First-principles data

Nb3Ga2 (P4/mbm), on the lattice of Hf3Ga2 | r²SCAN+SOC | near-Fermi-level density of states (DOS, window half-width ≈ 0.2 eV) 0.456 states/eV per atom
monoclinic Hf<sub>2</sub>PtSe<sub>3</sub>Te<sub>3</sub> (#8), ε_[100] = +0.8%, uniaxial | rev-vdW-DF2 | computed direct band gap 0.358 eV
trigonal Ag<sub>7</sub>Ga<sub>2</sub> (#164), ε_[0001] = +2%, uniaxial | SevenNet-0 (machine-learned potential) | volume 17.8 Å³/atom
hexagonal Sc<sub>3</sub>FeGa<sub>3</sub>Ge<sub>2</sub> (#189) | r2SCAN meta-GGA | computed band gap 0.00 eV
monoclinic CoPtIr<sub>2</sub>Si<sub>4</sub> (#6) | r2SCAN meta-GGA | near-Fermi-level density of states (DOS, window half-width ≈ 0.2 eV) 0.214 states/eV per atom
monoclinic Cu<sub>2</sub>CdSiSe<sub>3</sub>Te (#8) | MS2 | volume 23.3 Å³/atom
monoclinic zinc tungstate (ZnWO<sub>4</sub>) (#13) | N12 | formation enthalpy -1.91 eV/atom; vs observed: formation enthalpy = -1235 kJ/mol (298 K)
tetragonal Ti<sub>3</sub>Fe<sub>2</sub>Ag (#123) | PET-OMat-S (machine-learned potential) | bulk modulus 140 GPa
rhombohedral calcium stannate (CaSnO<sub>3</sub>) (#148) | HSE06 hybrid DFT | computed band gap 4.82 eV; vs observed: band gap = 4.4 eV (powder, optical absorption)
orthorhombic Sr<sub>3</sub>In<sub>2</sub>SnGe (#44), lattice fixed to that of Sr<sub>3</sub>Al<sub>2</sub>SnGe | DFT (PBEsol) | near-Fermi-level density of states (DOS, window half-width ≈ 0.2 eV) 0.291 states/eV per atom
La3NbO7 (Cmcm), +1.2% shear strain between [001] and [100] | HSE06 hybrid DFT | ⟨d<sub>NN</sub>⟩ 2.149 angstrom | shortest O–X distance (X in the first shell) 1.980 angstrom | largest O–ligand distance in the first coordination shell 2.438 angstrom
cubic HfSi<sub>5</sub>N<sub>8</sub> (#216) | DFT-LDA | harmonic average of the effective mass of holes over crystal directions 1.272 m_e
orthorhombic VFeCoRh (#47) | PBEsol+SOC | computed band gap 0.00 eV
monoclinic gold(III) chloride (AuCl<sub>3</sub>) (#14), applied [001]–[010] shear of +4.5% | rev-vdW-DF2 | median optical transition energy 3.799 eV | strain energy per atom 1.927 meV atom⁻¹ | tangential stress 0.524 GPa
CoNi4 (R-3m), +2.4% uniaxial strain along [0001], other dimensions held | r²SCAN-L | magnetic moment per atom 0.87 μB/atom
hexagonal VMoN<sub>2</sub> (#187) | DFT (PBEsol) | volume 9.1 Å³/atom
hexagonal ZrFe<sub>6</sub>Ge<sub>4</sub>Si<sub>2</sub> (#191) | HSE12s (remark: doubtful: this method may have relaxed the cell to another structure than the given one) | near-Fermi-level density of states (DOS, window half-width ≈ 0.4 eV) 0.248 states/eV per atom | maximum atom-resolved spin moment 3.252 μB
La2Pt3Hg3 (Amm2), -2.4% biaxial strain in the (001) plane | r2SCAN meta-GGA | near-Fermi-level density of states (DOS, window half-width ≈ 0.2 eV) 0.466 states/eV per atom | strain energy per atom 9.266 meV atom⁻¹ | avg. in-plane stress (+ = tension) -2.693 GPa
trigonal MoNbSeTe<sub>3</sub> (#156) | PBEsol+DMFT | maximum dynamically screened moment of a d shell in the paramagnetic state 0.328 μB | largest instantaneous d-shell magnetic moment 1.809 μB | quasiparticle mass renormalisation 1.210
tetragonal Ru<sub>3</sub>Mo<sub>4</sub> (#139) | DFT (PBEsol) | near-Fermi-level density of states (DOS, window half-width ≈ 0.2 eV) 1.274 states/eV per atom
Ti3Au (P4/mmm) | OFR2 | near-Fermi-level density of states (DOS, window half-width ≈ 0.2 eV) 1.046 states/eV per atom | average Fermi velocity 1.883 10⁵ m/s
tetragonal Ag<sub>5</sub>Al<sub>2</sub> (#139) | HSE06 hybrid DFT | bulk modulus 98 GPa
trigonal Fe<sub>2</sub>Co<sub>3</sub>Ga (#164), ε<sub>biax</sub> = +3% in the (0001) plane | DFT-LDA | near-Fermi-level density of states (DOS, window half-width ≈ 0.4 eV) 0.816 states/eV per atom | near-E<sub>F</sub> spin polarization -49.54 % | maximum atom-resolved spin moment 2.661 μB
orthorhombic Sc<sub>3</sub>RhNi<sub>2</sub>Ge<sub>3</sub> (#38) | r2SCAN meta-GGA | near-Fermi-level density of states (DOS, window half-width ≈ 0.2 eV) 0.461 states/eV per atom